zinc-blende InSb in F-43m; PBEsol (remark: without LO-TO splitting); highest zone-center phonon 173 cm⁻¹; vs observed: highest zone-centre phonon = 180 cm⁻¹ (zinc blende, Raman spectroscopy)
Cd2MgSe6Zn3 in P31m, No. 157, ε = +2.4% along [1-100], all other strain components zero; PBE+U; electron effective mass 0.12 electron masses
GeSi9 in I-4, No. 82; PBEsol (remark: doubtful); static dielectric constant 14
NaTi2Cr6O13 in R-3; PBE+U; formation energy -2.6 eV per atom
NbO4Y in P-4m2, No. 115; PBEsol; calculated smallest direct gap 2.113 eV; vs observed: NbO4Y (monoclinic fergusonite, C2/c): band gap = 4.55 eV (powder, UV-vis diffuse reflectance)
La2FeScO6 in P4/mmm, at 3 GPa; PBEsol; density of states within about 0.2 eV of the Fermi level 0.382 states/eV per atom; spin polarisation near the Fermi level -78.17 %
SbZn3 in Pm-3m, No. 221; LDA; density of states within about 0.2 eV of the Fermi level 0.307 states/eV per atom; mean Fermi velocity 12.78 10⁵ m/s; elastic constant C11 82.25 GPa; elastic constant C12 90.46 GPa; elastic constant C44 8.96 GPa
Cs2I2Ni3P2 in Fmm2, No. 42, P = 1 GPa; LDA; volume 25 Å³ per atom
Au2Cl6CsLi in I-4m2, No. 119, P = 1.5 GPa; vdW-DF-cx; volume 26 Å³ per atom
AlTaO4 in C2/m; r2SCAN; calculated smallest direct gap 4.915 eV
Au2P3 in C2/m, -1.6% uniaxial strain along [010]; PBEsol; energy relative to the unstrained cell 1.655 meV/atom; uniaxial stress, positive in tension -1.732 GPa
O5SbTa in P1, No. 1, ordering with P1 symmetry, 67% of pairs unlike; MACE-MPA-0 (machine-learned potential); bulk modulus 182 GPa
cubic Ba2BiO6Ta, -0.75% [001] uniaxial strain; PBE; volume 16 Å³ per atom
Al2BaO6Ti in R32, No. 155; rigid-ion Morse (force field) (remark: without LO-TO splitting); highest zone-center phonon 847 cm⁻¹
TiReSe4 in P-6m2; vdW-DF-cx; density of states within about 0.2 eV of the Fermi level 0.721 states/eV per atom; largest spin moment on one atom 0.001 μB
CuF2 in Pbca, No. 61; r²SCAN+rVV10 (remark: not the ground state); highest zone-centre vibration of the computed cell 522.6 cm⁻¹; largest spin moment on one atom 0.781 μB; vs observed: CuF2 (P21/c): ordered moment = 0.75 μB (for Cu, at 1.9 K, by neutron diffraction, on a powder)